Task: estimate the r2SCAN+D4 result for Cd5STe4 (Cm).
Answer: calculated widest gap near the Fermi level 1.061 eV and calculated gap between filled and empty levels 1.061 eV

Task: estimate the r2SCAN result for Pb2ZrTiO6 (Pmm2).
Answer: calculated widest gap near the Fermi level 2.705 eV and calculated gap between filled and empty levels 2.705 eV

Task: estimate the mBEEF result for Zr incorporated on the Cd sublattice in chalcopyrite cadmium germanium diarsenide (I-42d) (1/8 substitution).
Answer: calculated widest gap near the Fermi level 0.325 eV and calculated gap between filled and empty levels 0.000 eV
Measurements on undoped CdGeAs2 (I-42d) find a band gap of 0.57 eV.

Q: What does PBEsol+U give for Sb substituting for Si in BaUSi2O8 (Cmcm) (1 in 4) (remark: doubtful)?
A: The calculated widest gap near the Fermi level is 1.595 eV.

Q: What does optB88-vdW give for P incorporated on the O sublattice (site 3 of 3) in MgY2HfO6 (P2_1/c) (1/24 substitution)?
A: The calculated widest gap near the Fermi level is 2.411 eV and the calculated gap between filled and empty levels is 0.662 eV.

Q: What does HSE12 give for Ga incorporated on the In sublattice in BaCu3InS4 (Ama2) (1/4 substitution)?
A: The calculated widest gap near the Fermi level is 2.588 eV and the calculated gap between filled and empty levels is 2.588 eV.
Measurements on undoped BaCu3InS4 (Ama2) find a band gap of 2.02 eV (UV-vis diffuse reflectance).

Q: What does DD-r2SCANH give for rhabdophane-type lanthanum orthophosphate?
A: The calculated widest gap near the Fermi level is 9.084 eV and the calculated gap between filled and empty levels is 9.084 eV.
Measurements on LaPO4 (P21/c) find a band gap of 8.7 eV.

Task: estimate the EV93 result for Rh substituting for Sn in Ruddlesden-Popper Ba2SnO4 (I4/mmm) (1 in 5).
Answer: calculated widest gap near the Fermi level 1.610 eV and calculated gap between filled and empty levels 0.000 eV

Q: What does DD-PBE0 give for In substituting for Mn (site 2 of 3) in CsMnCl3 (R3m) (1 in 6) (remark: doubtful: the moment doesn't fit the electron count, so bands are partly filled on this k-mesh)?
A: The calculated widest gap near the Fermi level is 1.906 eV, the calculated gap between filled and empty levels is 0.000 eV, the net spin moment of the cell is 5.5 μB and the largest spin moment on one atom is 4.554 μB.

Q: What does HSE06 give for Ga incorporated on the In sublattice in HgInPSe (R3m) (with 14.3% gallium)?
A: The calculated widest gap near the Fermi level is 0.634 eV and the calculated gap between filled and empty levels is 0.634 eV.

Q: What does PBEsol give for Sb substituting for S (site 1 of 3) in Ba2HgS3 (Pnma) (1 in 24) (remark: doubtful)?
A: The calculated widest gap near the Fermi level is 0.663 eV.

Q: What does HSE06+D3(BJ) give for a neutral vacancy on the In sublattice (site 5 of 7) in In7GaSe6S2 (P1) (32-site supercell)?
A: The calculated widest gap near the Fermi level is 1.167 eV and the calculated gap between filled and empty levels is 0.000 eV.

Q: What does r2SCAN give for sulvanite Cu3NbTe4 (P-43m)?
A: The calculated widest gap near the Fermi level is 1.123 eV and the calculated gap between filled and empty levels is 1.123 eV.

Q: What does PBE0 give for hexagonal magnesium boronitride?
A: The calculated widest gap near the Fermi level is 3.306 eV and the calculated gap between filled and empty levels is 3.306 eV.

Q: What does M06 give for Au substituting for Cu in Cu2ZnSiS4 (Pmn21) (12.5% Au)?
A: The calculated widest gap near the Fermi level is 3.208 eV and the calculated gap between filled and empty levels is 3.208 eV.
Experimentally, undoped Cu2ZnSiS4 (orthorhombic, wurtzite-derived, Pmn21) has a band gap of 3.25 eV.

Task: estimate the HSE06 result for Ga incorporated on the vanadium sublattice in zircon-type scandium orthovanadate (I4_1/amd) (1/8 substitution).
Answer: calculated widest gap near the Fermi level 2.873 eV, calculated gap between filled and empty levels 0.400 eV, net spin moment of the cell 2 μB and largest spin moment on one atom 0.388 μB
As measured, undoped ScVO4 (I41/amd) has an optical gap of 3.49 eV (77 K, lowest band of the luminescence excitation spectrum).

Task: estimate the HSE06 result for vanadium incorporated on the Hf sublattice in a sheet of Hf3S4Se2 (1/12 substitution) (remark: doubtful).
Answer: calculated widest gap near the Fermi level 1.140 eV

Task: estimate the HSE06 result for Ta incorporated on the Mg sublattice in karrooite (magnesium dititanate) (Cmcm) (1/6 substitution).
Answer: calculated widest gap near the Fermi level 3.666 eV, calculated gap between filled and empty levels 0.100 eV and largest spin moment on one atom 0.673 μB
Measurements on undoped MgTi2O5 (Cmcm) find a band gap of 3.6 eV (298 K).

Task: estimate the MS-PBEl result for a neutral Br antisite on the Ag site (4-fold site) in CsAgBr2Cl (I4/mmm) (30-site supercell).
Answer: calculated widest gap near the Fermi level 1.789 eV and calculated gap between filled and empty levels 0.000 eV

Q: What does r2SCANh give for Se incorporated on the Si sublattice (site 3 of 5) in 15R-carborundum (1/35 substitution)?
A: The calculated widest gap near the Fermi level is 1.949 eV and the calculated gap between filled and empty levels is 0.441 eV.
As measured, undoped SiC (15R, R3m) has a band gap of 2.9 eV (indirect).

Q: What does HSE06 give for In3Ga3AlSb7 (Cm)?
A: The calculated widest gap near the Fermi level is 0.318 eV and the calculated gap between filled and empty levels is 0.318 eV.

Q: What does DD-PBE0 give for a neutral vacancy on the Ba sublattice (3-fold site) in Ba4N2HBr (R-3m) (32-site supercell)?
A: The calculated widest gap near the Fermi level is 0.953 eV, the calculated gap between filled and empty levels is 0.604 eV, the net spin moment of the cell is 2 μB and the largest spin moment on one atom is 0.632 μB.

Q: What does HSE06 give for CdC4N2H4Cl2 (C2/m)?
A: The calculated widest gap near the Fermi level is 4.010 eV and the calculated gap between filled and empty levels is 4.010 eV.

Task: estimate the HSE06 result for I incorporated on the S sublattice in HgTl4S2 (P-1) (1/10 substitution).
Answer: calculated widest gap near the Fermi level 0.989 eV and calculated gap between filled and empty levels 0.000 eV